First-principles data

At the HSE level, GaCaBr₃ (space group R3̄) shows a calculated direct band gap of 4.10 eV.
According to HSE, Li2AgBiSe3 (space group R3m) has a calculated direct band gap of 1.02 eV.
According to HSE, Th3O4Br4 (space group C2/m) has a calculated direct band gap of 5.50 eV.
According to HSE, Tl4IBr3 (space group Im-3m) has a calculated direct band gap of 2.26 eV.
At the r²SCAN level, PtLi₈O₆ (space group R3̄) shows a calculated direct band gap of 2.67 eV.
As measured, GaN (P63mc) has a band gap of 3.39 eV (2H, 300 K). At the HSE level, wurtzite GaN (space group P63mc) shows a calculated direct band gap of 3.20 eV.
According to HSE, PdBe₂S₃ (space group P4̄m2) has a calculated direct band gap of 1.47 eV, a density of 3.87 g/cm3 and an E_compound − E_competing phases of 4 meV atom⁻¹.
In experiments on Cu3SbS4 (famatinite, I-42m), the band gap is 0.74 eV (298 K) and the density is 4.635 g/cm³ (300 K). According to HSE, Cu₃SbS₄ (space group P4̄3m) has a calculated direct band gap of 1.70 eV, a density of 3.80 g/cm3 and an E_compound − E_competing phases of 224 meV atom⁻¹.
In the lab, LiZnAs (F-43m) shows a band gap of 1.51 eV (300 K, optical absorption edge). In the lab, LiZnAs (zincblende, F-43m) shows a density of 4.58 g/cm³. According to HSE06+D3, lithium zinc arsenide (space group Pnma) has a calculated direct band gap of 1.21 eV, a density of 5.11 g/cm3 and an E_compound − E_competing phases of 49 meV atom⁻¹.
At the r²SCAN level, InKS₂ (space group C2/c) shows a calculated direct band gap of 2.66 eV.
At the HSE level, wolframite indium orthotantalate shows a calculated direct band gap of 5.55 eV.
According to HSE, Cs₂TeI₂Cl₄ (space group C2/m) has a calculated direct band gap of 2.85 eV.
At the HSE level, RbN₄Cl (space group P4̄m2) shows a calculated direct band gap of 5.20 eV.
According to HSE, Tl3Ag2SbTe4 (space group C2/m) has a calculated direct band gap of 0.69 eV.
According to HSE, Ba(IO3)2 (space group R3) has a calculated direct band gap of 3.76 eV.
According to HSE, BiTlF₄ (space group P4/mmm) has a calculated direct band gap of 5.05 eV.
At the HSE level, SrMg2Sb2 (space group P-3m1) shows a calculated direct band gap of 2.21 eV and a calculated band-gap energy (incl. SOC) of 1.27 eV.
Experiment gives KIO3 (P1) an optical gap of 4.02 eV (single crystal, 298 K, optical absorption edge). According to r2SCAN+rVV10, potassium iodate (space group Cc) has a calculated direct band gap of 3.21 eV.
According to HSE, BeCd₂O₃ (space group Cmc2₁) has a calculated direct band gap of 2.40 eV, a density of 6.47 g/cm3 and an E_compound − E_competing phases of 60 meV atom⁻¹.
At the HSE level, KAuSe (space group Cmme) shows a calculated direct band gap of 3.18 eV.
According to HSE, AuRbH₂ (space group I4/mcm) has a calculated direct band gap of 3.34 eV.
In experiments on InF3 (R-3c), the band gap is 8.2 eV. According to r²SCAN, indium trifluoride (space group R3̄c) has a calculated direct band gap of 5.18 eV.
Experimentally, RbCd(CO3)F (P-6m2) has an optical gap of 5.05 eV (powder, diffuse reflectance). According to HSE, RbCd(CO3)F (space group P-6m2) has a calculated direct band gap of 3.59 eV.
According to HSE, Sn₂KBr₅ (space group I4/mcm) has a calculated direct band gap of 3.15 eV.